When AlInSc2N4 [P2/m, No. 10] is calculated with r²SCAN, the theoretical direct gap E_g,dir is 1.933 eV.

When CdMgF4 [Cmmm, No. 65] (-0.5% (001) biaxial strain) is calculated with HSE06@PBE, the theoretical direct gap E_g,dir is 6.542 eV.

When M'-TaYO4 (+2% axial strain in the [001] direction) is calculated with HSE06@PBE, the theoretical direct gap E_g,dir is 6.380 eV. As measured, unstrained TaYO4 (C2/c) has an optical gap of 5.0 eV (single crystal, absorption edge from Tauc plots of polarized transmittance).

When cubic perovskite ZrBaO3 (relaxed from orthorhombic Amm2) is calculated with GW (G0W0@PBE), the theoretical direct gap E_g,dir is 4.789 eV. Measurements on it find a smallest direct gap of 4.86 eV (cubic perovskite, UV-visible transmittance).

When Al3PAs2 [P3m1, No. 156] (at the lattice parameters of Ga3PAs2) is calculated with r2SCANh, the theoretical direct gap E_g,dir is 3.308 eV.

When tetragonal PbTiO3 [P4mm] (+2.4% uniaxial strain along [110]) is calculated with GW (G0W0@PBE), the theoretical direct gap E_g,dir is 3.530 eV.

We ran optB88-vdW on In3Sc4N7 [C2/m, No. 12] (+2% axial strain in the [010] direction) and found that its theoretical direct gap E_g,dir is 1.683 eV.

We ran GW (G0W0@PBE) on rock-salt PbTe [Fm-3m, No. 225] and found that its theoretical direct gap E_g,dir is 0.904 eV. Measurements on PbTe (Fm-3m) find a smallest direct gap of 0.32 eV (rocksalt, 300 K).

We ran HSE06@PBE on NbTaLi2O6 [R3, No. 146] (+2.4% axial strain in the [11-20] direction) and found that its theoretical direct gap E_g,dir is 5.414 eV.

We ran HSE06@PBE on ZrHfSi2O8 [I-4m2, No. 119] (+1% axial strain in the [001] direction) and found that its theoretical direct gap E_g,dir is 7.193 eV.

When AlInSb2 [P-4m2, No. 115] (at p = 8 GPa) is calculated with GW (G0W0@LDA), the theoretical direct gap E_g,dir is 1.514 eV.

We ran GW (G0W0@PBE) on wurtzite ZnTe and found that its theoretical direct gap E_g,dir is 2.276 eV. Experimentally, ZnTe (P63mc) has a band gap of 2.3 eV (nanostructure, micro-photoluminescence of single nanowires at room temperature).

When InGaAl2O6 [R3] (at 6 GPa) is calculated with mBJ, the theoretical direct gap E_g,dir is 5.262 eV.

We ran HSE06@PBE on wurtzite AlSb (+1.2% (11-20) biaxial strain) and found that its theoretical direct gap E_g,dir is 1.457 eV. When unstrained AlSb (phase not stated) is measured, the smallest direct gap is 2.3 eV (0 K, at zone centre).

We ran HSE on wurtzite AlP [P63mc] (+1% uniaxial strain along [11-20]) and found that its theoretical direct gap E_g,dir is 3.137 eV. As measured, unstrained AlP (cubic, F-43m) has a smallest direct gap of 3.6 eV (4.2 K, at Γ point).

We ran WC on Ga5CuSe8 [P-42m, No. 111] (-3.6% axial strain in the [110] direction) and found that its theoretical direct gap E_g,dir is 0.377 eV.

We ran GGA-PBEsol on O3-NaScO2 [R-3m] (+3% biaxial strain in the (0001) plane) and found that its theoretical direct gap E_g,dir is 4.519 eV.

When TaScSr2O6 [C2/c, No. 15] is calculated with vdW-DF-cx, the theoretical direct gap E_g,dir is 3.437 eV.

We ran GGA-PBEsol on K2Te3 [Pnma, No. 62] (shear strain of +3.6% between the [010] and [001] directions) and found that its theoretical direct gap E_g,dir is 0.757 eV.

We ran HSE06@PBE on HfSnS4 [P-3m1] and found that its theoretical direct gap E_g,dir is 2.543 eV.

We ran PBEsol0 on cubic TiSrO3 (at p = 3 GPa) and found that its theoretical direct gap E_g,dir is 4.339 eV. In experiments on TiSrO3 (cubic perovskite, Pm-3m) at ambient pressure, the smallest direct gap is 3.75 eV (Γ-Γ).

We ran GLLB-SC on W2S3Se [P3m1, No. 156] (+1% axial strain in the [11-20] direction) and found that its theoretical direct gap E_g,dir is 1.711 eV.

We ran DFT-LDA on PbSrCl4 [R-3m, No. 166] (+3% axial strain in the [11-20] direction) and found that its theoretical direct gap E_g,dir is 4.095 eV.

We ran GGA-PBEsol on hexagonal MgRbF3 [P6_3/mmc, No. 194] and found that its theoretical direct gap E_g,dir is 6.850 eV.